Q: What does rVV10 give for SnPtS3Se (Cm)?
A: The mean atomic volume is 23 Å³ per atom.

When RhSb (Pnma) is measured, the volume is 18.26 Å³/atom (diffraction).
Task: estimate the DFT-HSE06 result for cubic RhSb (P213).
Answer: mean atomic volume 18 Å³ per atom

Q: What does DFT-r2SCAN give for tetragonal HfTiNbIn (P4mm)?
A: The density of states within about 0.2 eV of the Fermi energy is 0.913 states/eV per atom and the mean Fermi speed is 3.506 10⁵ m/s.

As measured, unstrained Bi2SeO5 (Aem2) has a volume of 15.91 Å³/atom (293 K, diffraction).
Task: estimate the rVV10 result for α-Bi2SeO5 (Aem2) (-0.8% (100) biaxial strain).
Answer: mean atomic volume 16 Å³ per atom

Q: What does PET-OMAD-S (machine-learned potential) give for tetragonal ZrTaAg (P4/nmm)?
A: The enthalpy of formation is -0.1 eV atom⁻¹.

Task: estimate the DFT-PBEsol result for orthorhombic Mo5RuRhAl (Pmm2).
Answer: ρ_calc 10.04 g/cm³, average distance from each atom to its closest neighbor 2.481 Å, lattice constant a 4.875 Å, b 4.894 Å, unit-cell edge length c 4.927 Å and average Rh-site bond length (12 nearest neighbors) 2.747 Å

Q: What does DFT-HSE06 give for tetragonal ordered CsBa0.25Sr0.75Bi (I-42m) (-0.8% (001) biaxial strain)?
A: The wavenumber of the lowest-lying optical phonon at the Brillouin zone centre (negative if imaginary) is 25.07 cm-1.

Task: estimate the DFT-PBEsol result for orthorhombic ordered Mg0.8Zn0.2S0.4Se0.6 (Imm2) (+1.5% (001) biaxial strain).
Answer: energy difference ΔE with respect to the unstrained lattice 1.573 meV atom⁻¹ and average in-plane stress (tensile positive) 0.690 GPa

Q: What does DFT-r2SCAN give for monoclinic CaAuInGa (C2/m) (at 1.5 GPa)?
A: The mean atomic volume is 21 Å³ per atom.

Q: What does DFT-PBEsol give for tetragonal ordered Mg0.2Zn0.8S0.2Se0.8 (I-4m2)?
A: The wavenumber of the lowest-lying optical phonon at the Brillouin zone centre (negative if imaginary) is 46.36 cm-1, the orientationally averaged electronic relative permittivity εr,∞ is 6.545 and the static refractive index n(0) averaged over directions is 2.558.

Q: What does r2SCAN+D3(BJ) give for trigonal SrRuTeO6 (P312) (at 5 GPa)?
A: The magnetic moment per atom is 0.2 μ_B/atom.

Task: estimate the r2SCAN+D3(BJ) result for rhombohedral ordered ScSi0.5Ge0.5Se3 (R3) (-4.5% equibiaxial strain in (0001), other strain components zero) (remark: without LO-TO splitting).
Answer: top zone-centre optical mode 475 cm-1

Q: What does DFT-r2SCAN give for monoclinic Ca4Cu3AuGa2 (Cm) (remark: without LO-TO splitting)?
A: The top zone-centre optical mode is 212 cm-1.

Q: What does DFT-r2SCAN give for CuCdSn2Sb4 (I-4) (remark: without LO-TO splitting)?
A: The top zone-centre optical mode is 193 cm-1.

Task: estimate the DFT-HSE06 result for orthorhombic ScV2N (Cmmm).
Answer: calculated bandgap energy 0.0 eV

Task: estimate the DFT (LDA) result for Ti5MoCN5 (P3m1).
Answer: density of states within about 0.4 eV of the Fermi energy 0.437 states/eV per atom

Q: What does PBEsol on HSE06 bands+SOC give for GeSi7 (P-43m) (+1.2% uniaxial strain along [111]) (remark: doubtful)?
A: The electron mobility averaged over all directions at room temperature is 1750 cm2/V·s, the electron mobility along the stress direction at room temperature is 2441 cm2/V·s, the mean electron mobility transverse to the applied stress at room temperature is 1404 cm2/V·s, the μp at room temperature (isotropic average) is 1092 cm2/V·s, the hole mobility along the stress direction at room temperature is 428.1 cm2/V·s and the average hole mobility perpendicular to the stress at room temperature is 1424 cm2/V·s.

Task: estimate the MS2 result for cubic HfAuAl (F-43m).
Answer: enthalpy of formation -0.5 eV atom⁻¹

Task: estimate the r2SCAN0 result for rhombohedral GaAl2B2Sb5 (R3m) (uniaxially strained by -0.5% along [0001]).
Answer: mean atomic volume 24 Å³ per atom

Task: estimate the DFT-r2SCAN result for trigonal SrHfAs2O8 (P-3m1).
Answer: me* 0.51 m₀

Q: What does DFT-PBEsol give for monoclinic BaSrPtO3 (C2/m)?
A: The transverse wave speed cT in a polycrystalline solid is 2.537 km s⁻¹ and the Debye temperature from elastic constants is 334.2 K.

Q: What does DFT-PBEsol give for triclinic ordered PbHf0.5Ti0.5Se3 (P-1)?
A: The Debye temperature from elastic constants is 158.0 K.

Task: estimate the DFT-r2SCAN result for monoclinic RbNaCdO2 (C2/m).
Answer: calculated bandgap energy 1.7 eV

Q: What does Stillinger-Weber (force field) give for rhombohedral ZnSe (zinc selenide) (R3m) (-2% (0001) biaxial strain)?
A: The energy difference ΔE with respect to the unstrained lattice is 6.353 meV atom⁻¹ and the average in-plane stress (tensile positive) is -2.329 GPa.